hcp Hf (P63/mmc, #194), [0001]–[11-20] shear strain: +4.5%
functional: revPBE
computed band gap: 0.00 eV
experiment: unstrained Hf (hcp, P63/mmc): band gap = 0 eV (a metal, no gap)

tetragonal PbTiO3 (P4mm)
functional: GW (G0W0 from PBE)
computed band gap: 3.55 eV

dolomite MgCaC2O6, under biaxial strain of -3% in the (0001) plane
functional: PBE
computed band gap: 5.02 eV

W3Nb2 (I4/mmm)
functional: PBEsol
computed band gap: 0.00 eV

M'-TaYO4
functional: HSEsol
computed band gap: 5.52 eV
experiment: optical gap = 5.1 eV (at an unstated temperature, from absorption and luminescence, on a powder)

NbTaP2 (P4/mmm, #123)
functional: TPSS
computed band gap: 0.00 eV

B1 LiF, under biaxial strain of -0.5% in the (111) plane
functional: GW (G0W0 from PBE)
computed band gap: 13.62 eV
experiment: unstrained LiF (Fm-3m): band gap = 13.6 eV (direct, at zone centre)

antifluorite Na2S (Fm-3m), at 4 GPa
functional: GW (G0W0 from PBE)
computed band gap: 4.69 eV

zinc-blende CdS (F-43m), at 2 GPa
functional: WC
computed band gap: 1.05 eV
experiment: CdS (cubic, F-43m) at ambient pressure: band gap = 2.5 eV (direct)

Al3SbAs2 (I-4m2, #119)
functional: GW (G0W0 from PBE)
computed band gap: 1.77 eV

zinc-blende ZnS
functional: PBE
computed band gap: 2.01 eV
experiment: band gap = 3.8 eV (zincblende, direct)

rock-salt LaS, under biaxial strain of +3% in the (001) plane
functional: PBE+D3(BJ)
computed band gap: 0.00 eV
experiment: unstrained LaS (Fm-3m): band gap = 0 eV (a metal, no gap)

rock-salt TaC (Fm-3m)
functional: PBE
computed band gap: 0.00 eV

zinc-blende ZnO
functional: LDA
computed band gap: 0.64 eV
experiment: band gap = 3.27 eV (zinc blende)

BiLa2 (I4/mmm, #139)
functional: HSEsol
computed band gap: 0.00 eV

ZnMg3O4 (Pm-3m, #221), under biaxial strain of -3% in the (001) plane
functional: GW (G0W0 from PBE)
computed band gap: 4.54 eV

wurtzite AlN (P63mc, #186), under biaxial strain of +1% in the (10-10) plane
functional: PBE+D3(BJ)
computed band gap: 4.28 eV
experiment: unstrained AlN (adamantine, P63mc): band gap = 6.2 eV (300 K)

Zn2MgO3 (P3m1, #156)
functional: PBE0
computed band gap: 3.69 eV
experiment: Zn2MgO3 (alloy, P63mc): band gap = 3.99 eV (film, optical transmission)

B1 BaSe, pressurized to 4 GPa
functional: B3PW91
computed band gap: 3.02 eV
experiment: BaSe (Fm-3m) at ambient pressure: band gap = 3.58 eV

AlInScN3 (P3m1, #156)
functional: r²SCAN+rVV10
computed band gap: 2.14 eV

breithauptite (NiSb) (P63/mmc, #194)
functional: HSEsol
computed band gap: 0.00 eV

antifluorite Rb2Se, +2.4% biaxial strain in (001), no Poisson relaxation
functional: GLLB-SC
computed band gap: 4.94 eV

GeC (R-3m, #166), under biaxial strain of -1.2% in the (0001) plane
functional: PBE+D3(BJ)
computed band gap: 0.28 eV

LaRbS2 (R-3m, #166), same cell size and shape as KLaS2
functional: HSE06
computed band gap: 3.26 eV
experiment: LaRbS2 (R-3m): band gap = 3.84 eV (doped, band edge in photoluminescence excitation)

CdHgTe2 (P-4m2)
functional: mBJ
computed band gap: 0.82 eV

B2AlN3 (P3m1, #156)
functional: HSE06+D3(BJ)
computed band gap: 4.28 eV

Ge2Si (I41/amd, #141), under biaxial strain of +1% in the (001) plane
functional: PBE
computed band gap: 0.43 eV

antifluorite Mg2Ge, pressurized to 1.5 GPa
functional: HSE06
computed band gap: 0.52 eV
experiment: Mg2Ge (antifluorite, Fm-3m) at ambient pressure: band gap = 0.54 eV (298 K, indirect)

Cd4TeSe3 (P-43m, #215)
functional: PBEsol
computed band gap: 0.41 eV

NaLiCl2 (P4/mmm)
functional: HSE06
computed band gap: 7.03 eV

TaN (P-62m)
functional: PW91
computed band gap: 0.00 eV
experiment: band gap = 0 eV (ε, hexagonal, a metal, no gap)

hexagonal diamond Si, pressurized to 8 GPa
functional: mBJ
computed band gap: 0.93 eV
experiment: Si (4-layer polytype, P63/mmc) at ambient pressure: band gap = 1.2 eV (optical transmission)